DFT results

Compound	Symmetry	Case	Theory	Remark	Result	measured
PbCaZr2O6	P4/mmm	-	GGA-PBEsol	-	cell volume per atom 14 Å^3/atom	-
ordered InSe0.5S0.5	-	ultrathin sheet	r²SCAN+rVV10	-	calculated direct band gap 2.242 eV	-
Zn4Bi3Sb	P-6m2	-	MACE-MPA-0 (machine-learned potential)	-	G_Hill 8.85 GPa; aggregate Young's modulus Y (VRH) 25.07 GPa; second-order elastic constant C11 56.29 GPa; second-order elastic constant C12 45.71 GPa; second-order elastic constant C13 45.04 GPa; second-order elastic constant C33 67.24 GPa	-
YSc2InN4	Pmm2	+0.8% equibiaxial strain in (001)	GGA-PBE	-	unit cell dimension a 3.323 Å; cell parameter along the b axis 4.703 Å; cell length c 6.554 Å; density 5.669 g/cm^3; average nearest-neighbour interatomic distance 2.287 Å; minimum first-shell coordination distance d_min of In 2.352 Å	-
Ge2Al2Te5	P-3m1	P = 1 GPa	LDA	doubtful	D(E) averaged from about 0.2 eV below to about 0.2 eV above EF 0.148 states/eV per atom	-
ordered Mg0.5Cd0.5Se	R3m	+0.5% equibiaxial strain in (10-10)	RPBE	-	calculated E_gap 1.3 eV	-
Cu2AgSn2	P3m1	-	GGA-PBE	-	D(E) averaged from about 0.2 eV below to about 0.2 eV above EF 0.337 states/eV per atom	-
Pt3In2	P63/mmc	-	LDA	doubtful	D(E) averaged from about 0.4 eV below to about 0.4 eV above EF 0.207 states/eV per atom	-
zincblende NbN	-	-	PW91	-	cell volume per atom 14 Å^3/atom	NbN (Fm-3m): volume = 10.57 Å³/atom (diffraction)
In2GeSiO7	Cm	+1.6% equibiaxial strain in (100)	GGA-PBEsol	-	distance from Ge to its farthest first-shell neighbor 1.772 Å; lattice strain perpendicular to the (100) planes -1.789 %	-
CsHfF3	Pm-3m	-	PET-OMat-S (machine-learned potential)	-	cell volume per atom 18 Å^3/atom	-
In2GaAs3	I-4m2	-	HSEsol	-	calculated E_gap 0.5 eV	-